{"formula": "hcp Tc", "sg": "P63/mmc", "xc": "GGA-PBEsol", "density [g/cm³]": 11.63, "mean distance to the nearest neighbour [Å]": 2.685, "lattice constant a [Å]": 2.722, "lattice constant c [Å]": 4.355, "mean distance from the Tc site to its 12 nearest neighbours [Å]": 2.704, "experimental value": "density 11.5 g/cm³ (hex), a = 2.735, c = 4.388 Å (hcp, 298 K)"}
{"formula": "MgZn2O3", "sg": "I-4m2", "xc": "GGA-PBEsol", "density [g/cm³]": 4.744, "mean distance to the nearest neighbour [Å]": 1.972, "lattice constant a [Å]": 3.242, "lattice constant c [Å]": 13.53, "mean distance from the O site to its 4 nearest neighbours [Å]": 1.974}
{"formula": "HfZrC2", "sg": "P4/mmm", "xc": "GGA-PBEsol", "density [g/cm³]": 9.779, "mean distance to the nearest neighbour [Å]": 2.319, "mean distance from Zr to its 6 nearest neighbours [Å]": 2.319, "mean distance from Hf to its 6 nearest neighbours [Å]": 2.319}
{"formula": "rock-salt PbTe", "sg": "Fm-3m", "xc": "GGA-PBEsol", "density [g/cm³]": 8.313, "mean distance to the nearest neighbour [Å]": 3.222, "lattice constant a [Å]": 6.443, "mean distance from the Pb site to its 6 nearest neighbours [Å]": 3.222, "experimental value": "density 8219 kg/m³ (cubic, 300 K), a = 6.157 Å (diffraction)"}
{"formula": "Sr3NAs", "sg": "Pm-3m", "xc": "GGA-PBEsol", "density [g/cm³]": 4.529, "mean distance to the nearest neighbour [Å]": 2.736, "lattice constant a [Å]": 5.053, "mean distance from the As site to its 12 nearest neighbours [Å]": 3.573}
{"formula": "SrMgGe", "sg": "P-6m2", "xc": "GGA-PBEsol", "density [g/cm³]": 3.721, "mean distance to the nearest neighbour [Å]": 2.918, "lattice constant a [Å]": 4.563, "lattice constant c [Å]": 4.569, "mean distance from the Mg site to its 3 nearest neighbours [Å]": 2.634}
{"formula": "wurtzite CdS", "sg": "P63mc", "xc": "GGA-PBEsol", "density [g/cm³]": 4.833, "mean distance to the nearest neighbour [Å]": 2.525, "lattice constant a [Å]": 4.130, "lattice constant c [Å]": 6.722, "mean distance from the Cd site to its 4 nearest neighbours [Å]": 2.526, "experimental value": "density 4.82 g/cm³ (hexagonal, 298 K), a = 4.13, c = 6.74 Å (wurtzite, 300 K)"}
{"formula": "ordered Ga0.5Al0.5Sb", "sg": "P-4m2", "xc": "GGA-PBEsol", "density [g/cm³]": 4.874, "mean distance to the nearest neighbour [Å]": 2.657, "lattice constant a [Å]": 4.346, "lattice constant c [Å]": 6.138, "mean distance from the Sb site to its 4 nearest neighbours [Å]": 2.660}
{"formula": "zinc-blende Si0.5Ge0.5", "sg": "F-43m", "case": "-0.5% (001) biaxial strain", "xc": "GGA-PBEsol", "density [g/cm³]": 3.963, "mean distance to the nearest neighbour [Å]": 2.393, "shortest distance from Ge to its first shell of neighbours [Å]": 2.393, "longest distance from Ge to its first shell of neighbours [Å]": 2.393, "strain normal to the (001) plane [%]": 0.379}
{"formula": "BLuSe3", "sg": "R-3c", "xc": "GGA-PBEsol", "density [g/cm³]": 5.931, "mean distance to the nearest neighbour [Å]": 2.116, "lattice constant a [Å]": 6.397, "lattice constant c [Å]": 20.03, "mean distance from the Se site to its first shell of neighbours [Å]": 1.948}
{"formula": "ordered FeSe1.5S0.5", "sg": "Pm", "xc": "GGA-PBEsol", "density [g/cm³]": 6.930, "mean distance to the nearest neighbour [Å]": 2.278, "mean distance from S to its 4 nearest neighbours [Å]": 2.315, "mean distance from Se to its 4 nearest neighbours [Å]": 2.370}
{"formula": "CsCl-type RuSc", "xc": "GGA-PBEsol", "density [g/cm³]": 7.634, "mean distance to the nearest neighbour [Å]": 2.743, "lattice constant a [Å]": 3.167, "mean distance from the Sc site to its 8 nearest neighbours [Å]": 2.743, "experimental value": "density 7.4 g/cm³ (B2), a = 3.203 Å (experimental lattice constant quoted from earlier work)"}